Calculated properties

vanadium tungsten molybdenum silicide (VW2MoSi8) (P2/m), +2% biaxial (010) strain at constant perpendicular cell length; PBE; density of electronic states g(E) within roughly 0.4 eV on either side of the Fermi level: 0.270 states/eV per atom; elastic strain energy: 17.36 meV per atom; avg. in-plane stress (+ = tension): 9.826 GPa
ZrCoBi (F-43m), +1.5% uniaxial strain along [110]; LDA; minimum optical phonon frequency ω_min at the Γ point (imaginary modes negative): 180.4 cm-1
Ge2C (Fd-3m); PET-OMAD-S (machine-learned potential); cell volume per atom: 14.3 Å3/atom
Si4C3Ge (P-43m); PBE; minimum optical phonon frequency ω_min at the Γ point (imaginary modes negative): 199.0 cm-1
MgCdSnGeO6 (R3), +3% isotropic strain within the (0001) plane; optB88-vdW; reciprocal of the direction-averaged inverse hole effective mass: 2.164 m₀
VSiC2 (P63mc), -1.5% uniaxial strain along [1-100]; r2SCAN; cell volume per atom: 10.8 Å3/atom
Ba3ZrHf2O9 (P4/mmm); PBEsol; computed smallest direct gap: 3.479 eV
Au2CuSn3 intermetallic (C2/m), -2% [010] uniaxial strain; PBEsol; largest Cu–ligand distance in the first coordination shell: 2.745 Å; average Poisson strain: 0.817 %
V5CN4 (I4/m); PBEsol (remark: doubtful: it includes the strain energy of another functional's geometry); ΔEf: -1.05 eV atom⁻¹
Co3Pt2Pd2 intermetallic (I4/mmm); PBE; cell volume per atom: 13.6 Å3/atom
ruthenium cobalt nickel silicide (RuCo2NiSi8) (P4/mmm), P = 6 GPa; PBEsol; cell volume per atom: 12.8 Å3/atom
Hf2Ti3CN4 (R-3m); r2SCAN; lattice parameter a: 3.112 Å; unit-cell parameter c: 37.67 Å; crystal density: 8.963 g cm⁻³; ⟨dNN⟩: 2.180 Å
Ti5Pt5Ge3Si2 (R3m), -1.2% isotropic strain within the (0001) plane; PBEsol; out-of-plane strain normal to (0001): 0.962 %
lanthanum indium nitride (LaInN2) (P4/mmm); PBEsol+D3; density of electronic states g(E) within roughly 0.2 eV on either side of the Fermi level: 0.331 states/eV per atom; mean Fermi speed: 3.086 10⁵ m/s
hafnium iridium silicide (Hf3IrSi4) (Pm); PBEsol; ⟨dNN⟩ (Hf site, 7-fold coordination): 2.714 Å
tin silicide (SnSi7) (Pmm2), keeping the GeSi7 lattice; SevenNet-l3i5 (machine-learned potential); Voigt–Reuss–Hill shear modulus: 37.10 GPa; Hill-averaged Young's modulus: 98.61 GPa; νH: 0.329; longitudinal sound velocity vl (polycrystalline): 6.801 km/s; speed of sound (shear waves, polycrystal): 3.434 km/s; elastic-constant Debye temperature TD: 416.8 K
Zn5S2Se3 (I-4m2); HSE06; computed smallest direct gap: 2.559 eV; vs measured: ZnS0.4Se0.6 (alloy, F-43m): band gap = 2.83 eV (film, optical transmittance)
indium gallium aluminum oxide (InGa2AlO6) (Cm); MACE-MPA-0 (machine-learned potential); cell volume per atom: 11.6 Å3/atom
RuCo4Ni2 intermetallic (Cm), -0.8% isotropic strain within the (010) plane; PBEsol; cell volume per atom: 10.7 Å3/atom
FeGa intermetallic (Pm-3m); MACE-MPA-0 (machine-learned potential); cell volume per atom: 12.5 Å3/atom; vs measured: FeGa (R-3m): volume = 13.33 Å³/atom (diffraction)
Pb2ZrHfO6 (P4mm); SevenNet-l3i5 (machine-learned potential); minimum optical phonon frequency ω_min at the Γ point (imaginary modes negative): -48.34 cm-1
SnMgO2 (P4mm), at 4 GPa; HSE06@PBE; computed smallest direct gap: 2.506 eV
vanadium platinum nickel silicide (VPt2NiSi2) (Pmc2_1); PBE; magnetization M: 0.30 μB per atom
Na2Mg5Sn3 intermetallic (I4/mmm), +1.5% isotropic strain within the (001) plane; PBEsol; cell volume per atom: 25.7 Å3/atom